First-principles data

## Ti2Si2TeSe in P4mm
r2SCAN-L results
remark: doubtful: it relaxed to a cell whose proportions differ from the given one's by over 8%
V/N: 19.1 Å³ per atom

## TlSbF4 in No. 5, -1% biaxial strain in the (001) plane
r2SCAN results
V/N: 19.3 Å³ per atom
expt.: unstrained TlSbF4 (P21/c): volume 18.04 Å³/atom (diffraction)

## Sr4Sb2O in No. 107, +1.2% biaxial strain in the (001) plane
PET-OMat-S+D3(BJ) (machine-learned potential) results
V/N: 30.4 Å³ per atom

## GaAl5SbAs5 in P3m1, -3% biaxial strain in the (0001) plane
PBEsol results
V/N: 22.7 Å³ per atom

## Ti2Si in No. 194
LDA results
V/N: 14.3 Å³ per atom

## spinel germanium nitride, -2% uniaxial strain along [001]
rMS-RPBEl results
V/N: 10.0 Å³ per atom

## Mg4Na2Cs2As3P in No. 107
r2SCAN results
V/N: 28.7 Å³ per atom

## B2AsSb in P-4m2
TM results
V/N: 15.5 Å³ per atom

## WV2Ta3 in No. 65
r2SCAN results
V/N: 16.1 Å³ per atom

## ruthenium monoboride in No. 194
PBEsol+SOC results
V/N: 9.9 Å³ per atom

## Ga3Fe2Ti3 in No. 189
BEEF-vdW results
V/N: 14.6 Å³ per atom

## Sr4Zn2SbAsBi2 in No. 8
N12 results
V/N: 31.5 Å³ per atom

## AlGa4PSb4 in No. 160
PBEsol results
V/N: 26.9 Å³ per atom

## BGe2P in No. 122
r2SCAN results
V/N: 16.8 Å³ per atom

## PbRuTeO6 in P312, -1% biaxial strain in the (0001) plane
HSE06 results
V/N: 14.1 Å³ per atom

## molybdenum phosphide in No. 187, -3% biaxial strain in the (11-20) plane
r2SCAN results
V/N: 13.9 Å³ per atom
expt.: unstrained MoP (P-6m2): volume 14.35 Å³/atom (diffraction)

## TaVGa2 in Amm2, -0.8% biaxial strain in the (001) plane
r2SCAN+SOC results
V/N: 15.2 Å³ per atom

## Hf2Zn2SO5 in No. 1
HSE06 results
V/N: 12.9 Å³ per atom

## silicon disulfide in No. 14
LDA results
V/N: 21.5 Å³ per atom
expt.: SiS2 (I-42d): volume 21.34 Å³/atom (diffraction)

## Ca3SrN4H2 in No. 1
HSE06 results
V/N: 15.5 Å³ per atom

## Ag2BaSe2 in No. 141
r2SCAN results
V/N: 29.7 Å³ per atom

## CdPb2Se3 in No. 164
PBEsol results
V/N: 26.3 Å³ per atom

## Au2InGaTe4 in I-4, at 8 GPa
r2SCAN+SOC results
V/N: 28.1 Å³ per atom

## lead indium tantalate in No. 123
MACE-MPA-0 (machine-learned potential) results
V/N: 14.3 Å³ per atom